Compound; Symmetry; System; expt.; Theory; Volume [Å³ per atom]
Y2SiGeO7; Cm; uniaxial [010] strain of -2%; -; PBEsol; 13
K2Br3; R-3c; P = 6 GPa; -; PBEsol; 26
SnSi7; Pm; +1% isotropic strain within the (001) plane; -; PET-OMat-S (machine-learned potential); 22
TaWMo6; Pm; -0.5% isotropic strain within the (001) plane; -; EAM (force field); 16
LaAgOS; P3m1; P = 0.5 GPa; LaAgOS (P4/nmm) at ambient pressure: volume = 18.53 Å³/atom (diffraction); PET-OMAD-S+D3(BJ) (machine-learned potential); 21
cubic Mg2Ge; -; -; -; PET-OMAD-S (machine-learned potential); 21
3R-WS2; -; -3% isotropic strain within the (0001) plane; unstrained WS2 (R3m): volume = 17.74 Å³/atom (diffraction); LDA; 16
CsCdF3; Pm-3m; -; -; LAK; 18
ZrHfSiGe; Pmm2; -; -; PBEsol; 18
NaScHf2O6; Amm2; -; -; MACE-MPA-0+D3(BJ) (machine-learned potential); 14
Ti2ZrMoSi4; Pm; +2.4% uniaxial strain along [100]; -; PBE; 16
Ti3GeO8; P3m1; -; -; PBEsol; 24
TiCoCuAl; P4mm; -; -; r2SCAN; 13
Zr2TiN3; P2/m; -; -; PET-OMat-S (machine-learned potential); 11
AgNi2Al; P3m1; -2.4% isotropic strain within the (10-10) plane; -; EAM (force field); 14
MnCu7Sb4; Amm2; uniaxial [001] strain of -1%; -; PET-OMat-S (machine-learned potential); 17
Ga3Al2Sb5; R3m; +3% uniaxial strain along [1-100]; -; LDA; 28
MgZnF4; I4_1/amd; -; -; PET-MAD-S 1.6 (machine-learned potential); 10
rhombohedral graphite (C); R-3m; initial structure: R-3m, variant 2; volume = 8.74 Å³/atom (diffraction); GFN1-xTB (tight binding); 9
BaZnF2Cl2; R-3m; -; -; PET-MAD-S 1.6+D3(BJ) (machine-learned potential); 23
CrSe; P6_3/mmc; -; volume = 17.97 Å³/atom (diffraction); PBEsol; 16
selenospinel CuRh2Se4; -; -0.5% isotropic strain within the (110) plane; -; CHGNet 0.3.0 (machine-learned potential); 20
HfSi2N4; P2_1/m; -; -; PBEsol; 12
Ti3MoAl8; Imm2; uniaxial [100] strain of -3%; -; EAM (force field); 17